Simulation summary

crystal; space group; system; functional; remark; formation enthalpy [eV atom⁻¹]; observed
Sr₂CuO₂Br; R-3m, #166; -; revTPSS; doubtful: it includes the strain energy of another functional's geometry; -2.06; -
HfVN₂; P-6m2, #187; -; PET-OMat-S (machine-learned potential); -; -1.30; -
Cd₅HgS₅Se; P31m, #157; -; r²SCAN; -; -0.72; -
WN; Fm-3m; -; GGA-PBEsol; -; 0.12; WN (phase not stated): formation enthalpy = -24 kJ/mol
Pb2ZrSnO6; Pmm2; -; r²SCAN; -; -2.19; -
GeVCSn; Pmm2, #25; -; LAK; doubtful: it includes the strain energy of another functional's geometry; 0.59; -
ordered Ta₀.₂₅Nb₀.₇₅N; C2, #5; C2 chemical order, 38% hetero-pairs; GGA-PBEsol; -; -1.38; -
Bi2Ga2Al2O9; Pbam; -; GGA-PBE; doubtful: it includes the strain energy of another functional's geometry; -1.96; -
Mn5Si3-type Ti₅Si₃; -; -; PET-MAD-S 1.6 (machine-learned potential); -; -0.81; formation enthalpy = -579 kJ/mol, or -0.75 eV/atom (hexagonal)
SnPb₂Se₂Te; P-3m1, #164; -; SevenNet-l3i5 (machine-learned potential); -; -0.47; -
Co3Rh; P-6m2; -; GGA-PBEsol; -; 0.07; -
yellow-phase CsPbI₃; -; -; rSCAN; doubtful: it includes the strain energy of another functional's geometry; -1.32; formation enthalpy = -538.9 kJ/mol, or -1.117 eV/atom (solution calorimetry in DMSO)
Sc₅Ni₁₅B; P4/mmm, #123; -; GGA-PBE; -; -0.43; -
Co₂₁B₆Sn₂; Fm-3m, #225; -; GGA-PBE; -; -0.18; -
VMoSe₂Te₂; -; atomically thin sheet; GGA-PBE; -; -0.46; -
NbGe2Sb; R3m; -; GGA-PBEsol; -; 0.06; -
CdZnW₂O₈; P2, #3; -; r²SCAN; doubtful: it includes the strain energy of another functional's geometry; -2.07; -
Ti₃Si; P4₂/n, #86; -; GGA-PBEsol; -; -0.54; -
cubic RbPbBr₃; Pm-3m, #221; -; r²SCAN; -; -1.53; -
Ga₃N₂As; Imm2, #44; -; MACE-MPA-0 (machine-learned potential); -; -0.21; -
La₂AuGe₃Si₃; Amm2, #38; -; revPBE; -; -0.36; -
Li₂TaSbO₆; R-3, #148; -; GGA-PBE; -; -2.19; -
ordered CdS₀.₄Se₀.₆; I-4m2, #119; -; GGA-PBE; -; -0.62; -
MgSiSb₂; Pna2₁, #33; -; LDA; -; -0.01; -